DFT results

Formula; Space group; Case; measured; Method; Remark; Result
Mg2YIr2; I4/mmm; -; -; GGA-PBEsol; -; "second-order elastic constant C33 192.1 GPa; second-order elastic constant C44 4.84 GPa; Poisson's ratio (Voigt–Reuss–Hill average) 0.419"
MgRh5; No. 189; biaxially strained by -1% in the (0001) plane; -; MACE-MPA-0 (machine-learned potential); -; softest optical mode frequency at q = 0 (negative if unstable) 107.2 cm⁻¹
Mo4V2C3; No. 157; -; -; mBEEF; -; volume 11.8 Å3/atom
Sc2SSe2; C2/m; -; -; GGA-PBEsol; -; volume 22.2 Å3/atom
tin monosulfide (SnS); No. 36; biaxially strained by -1.5% in the (001) plane; unstrained SnS (alpha-SnS, orthorhombic Pnma): smallest direct gap 1.3 eV (single crystal, 300 K, spectroscopic ellipsometry); rev-vdW-DF2; -; theoretical minimum direct energy gap 0.911 eV
tin selenide (SnSe); No. 166; using the GeSe cell parameters; -; rVV10; -; "D(E) averaged from about 0.2 eV below to about 0.2 eV above EF 0.208 states/eV per atom; avg. Fermi velocity vF 6.338 10⁵ m/s"
GaAlIn3BAs6; No. 8; -; -; GGA-PBEsol; -; bulk elastic modulus 66 GPa
ZrSi2-type hafnium digermanide; -; -; a = 3.815, b = 15.004, c = 3.78 Å (diffraction, on the paper's own axes); r²SCAN; -; "lattice parameter a 3.784 Å; lattice parameter b 15.03 Å; c-axis lattice parameter 3.754 Å; density ρ 10.07 g/cm^3; mean NN distance 2.670 Å; minimum distance from Hf to its nearest neighbors 2.759 Å"
BeZn3Se3Te; No. 156; -; -; GGA-PBEsol; -; theoretical VBM–CBM gap 0.68 eV
SnAs2Se4; No. 166; -; -; r²SCAN; -; hole conductivity effective mass (directional harmonic mean) 0.234 mₑ
SrCaBiSbO6; R3; -; -; GGA-PBEsol; -; CBM effective mass 0.55 mₑ
zinc-blende indium antimonide; No. 216; -; band gap 0.17 eV (ZnS type, 298 K); SCAN0; -; theoretical minimum direct energy gap 0.890 eV
KRhTe2; P-3m1; -; -; LDA; doubtful: it includes the strain energy of another functional's geometry; ΔEf -0.64 eV/atom
Ba4SbTe2Cl; No. 139; -; -; HSE12s+SOC; -; theoretical VBM–CBM gap 0.98 eV
BaSn2; P63/mmc; -; -; r²SCAN; -; "D(E) averaged from about 0.4 eV below to about 0.4 eV above EF 0.281 states/eV per atom; Drude ħω_p (ab-plane component) 1.845 eV; orientation-averaged ρλ product 81.37 10⁻¹⁶ Ω m²; resistivity–mean free path product in the basal plane 72.45 10⁻¹⁶ Ω m²; ρλ along the c-axis 108.0 10⁻¹⁶ Ω m²"
Li2AlO2F; No. 164; -; -; GGA-PBEsol; doubtful; hole conductivity effective mass (directional harmonic mean) 1.159 mₑ
LaZrTaO6; No. 163; -; -; GW (G0W0@r²SCAN); -; theoretical minimum direct energy gap 6.365 eV
SrAgSi3; No. 107; -; -; mBEEF; -; D(E) averaged from about 0.2 eV below to about 0.2 eV above EF 0.219 states/eV per atom
La4PtIn3; Pmm2; on the lattice of La4NiIn3; -; MACE-MPA-0 (machine-learned potential); without LO-TO splitting; ω_max(Γ) 140 cm⁻¹
Sr2BrCl3; No. 115; -; -; r²SCAN; -; "aggregate shear-wave velocity VS 1.948 km/s; Debye temperature from elastic constants 209.9 K"
Ni3Sn; No. 194; uniaxial [1-100] strain of +1.2%; unstrained Ni3Sn (P63/mmc): volume 12.89 Å³/atom (diffraction); HSE; -; volume 12.5 Å3/atom
Ge7Si; No. 8; -; -; r²SCAN; -; softest optical mode frequency at q = 0 (negative if unstable) 67.44 cm⁻¹
RbK2LaCl6; No. 146; -; -; HSE; -; theoretical VBM–CBM gap 6.64 eV
CdZnSe2; No. 26; -; -; HSE; -; "density ρ 5.371 g/cm^3; mean NN distance 2.517 Å; lattice parameter a 4.165 Å; lattice parameter b 7.275 Å; c-axis lattice parameter 6.852 Å; mean Cd-site bond distance (CN = 4) 2.650 Å"
rhombohedral ScCuO2; -; biaxially strained by +0.5% in the (11-20) plane; -; r²SCAN; -; "strain energy 0.678 meV atom⁻¹; average of the two in-plane principal stresses (tension taken as positive) 1.702 GPa"
ScAgSe2; No. 113; -; -; r²SCAN; doubtful; CBM effective mass 1.00 mₑ
ZrSnS2Se2; No. 164; -; -; BEEF-vdW; doubtful: the gap is so narrow that the bands may be inverted; CBM effective mass 0.51 mₑ
CsNaIn2Si2; No. 99; -; -; PET-MAD-S 1.6 (machine-learned potential); -; ΔEf -0.01 eV/atom
Au3Ag; No. 187; -; -; GGA-PBEsol; -; volume 16.9 Å3/atom
Fr2PdH6; No. 225; -; -; r²SCAN; without LO-TO splitting; ω_max(Γ) 1958 cm⁻¹
CrAu5; No. 10; -; -; r²SCAN; not the ground state; mean Cr-site bond distance (CN = 12) 2.880 Å
SrCu3S2O2; Amm2; -; -; LDA+U; doubtful: it includes the strain energy of another functional's geometry; E_mix (ref. SrCu3O4 and SrCu3S4, both Cmmm) 158.0 meV atom⁻¹